Simulation summary

Measurements on AlN (F-43m) find a highest zone-centre phonon of 646 cm⁻¹ (film, infrared spectroscopic ellipsometry).
Q: What does MEAM (force field) give for wurtzite AlN (biaxially strained by -0.8% in the (0001) plane) (remark: without LO-TO splitting)?
A: The top zone-centre optical mode is 819 cm⁻¹.

Measurements on CrSi2 (P6222) find a highest zone-centre phonon of 456 cm⁻¹ (single crystal, 295 K, circularly polarised Raman).
Task: estimate the DFT (LDA) result for C40 CrSi2 [P6_222] (remark: without LO-TO splitting).
Answer: top zone-centre optical mode 488 cm⁻¹

Task: estimate the GFN1-xTB (tight binding) result for In5P3As2 [Imm2] (remark: without LO-TO splitting).
Answer: top zone-centre optical mode 345 cm⁻¹

Task: estimate the optB88-vdW result for hexagonal Mg4PCl5 [P-62m] (remark: without LO-TO splitting).
Answer: top zone-centre optical mode 378 cm⁻¹

Task: estimate the SevenNet-l3i5 (machine-learned potential) result for Zn2SnGeO6 [R3] (remark: without LO-TO splitting).
Answer: top zone-centre optical mode 658 cm⁻¹

Q: What does rigid-ion Morse (force field) give for trigonal CaZn3O4 [P3m1] (remark: without LO-TO splitting)?
A: The top zone-centre optical mode is 699 cm⁻¹.

Task: estimate the EAM (force field) result for awaruite (Ni3Fe) (remark: without LO-TO splitting).
Answer: top zone-centre optical mode 311 cm⁻¹

In the lab, Sc2O3 (Ia-3) shows a highest zone-centre phonon of 669 cm⁻¹ (powder, Raman).
Q: What does DFT (PBE) give for Sc2O3 [C2/m] (remark: without LO-TO splitting)?
A: The top zone-centre optical mode is 673 cm⁻¹.

Task: estimate the revPBE result for CsCl-type AuMg (remark: without LO-TO splitting).
Answer: top zone-centre optical mode 181 cm⁻¹

Experimentally, Te (P3121) has a highest zone-centre phonon of 141 cm⁻¹ (Raman at room temperature).
Q: What does DFT (r2SCAN) give for Te-I (remark: without LO-TO splitting)?
A: The top zone-centre optical mode is 143 cm⁻¹.

Task: estimate the PET-OMat-S (machine-learned potential) result for TiTaNb4N6 [P3m1] (remark: without LO-TO splitting).
Answer: top zone-centre optical mode 555 cm⁻¹

Task: estimate the PET-OMAD-S (machine-learned potential) result for trigonal ZnPbSSe [P3m1] (remark: without LO-TO splitting).
Answer: top zone-centre optical mode 296 cm⁻¹

Task: estimate the SevenNet-l3i5 (machine-learned potential) result for trigonal ordered Hg0.5Zn0.5Se [P3m1] (remark: without LO-TO splitting).
Answer: top zone-centre optical mode 200 cm⁻¹

Q: What does DFT (LDA) give for trigonal ordered Hg0.5Zn0.5S [P3m1] (remark: without LO-TO splitting)?
A: The top zone-centre optical mode is 338 cm⁻¹.

Q: What does SevenNet-l3i5 (machine-learned potential) give for tetragonal ordered Sc0.5Ga0.5N [P-4m2] (remark: without LO-TO splitting)?
A: The top zone-centre optical mode is 614 cm⁻¹.

Task: estimate the MACE-MPA-0+D3(BJ) (machine-learned potential) result for rhombohedral ordered In0.5Ga0.5Se [R3m] (remark: without LO-TO splitting).
Answer: top zone-centre optical mode 258 cm⁻¹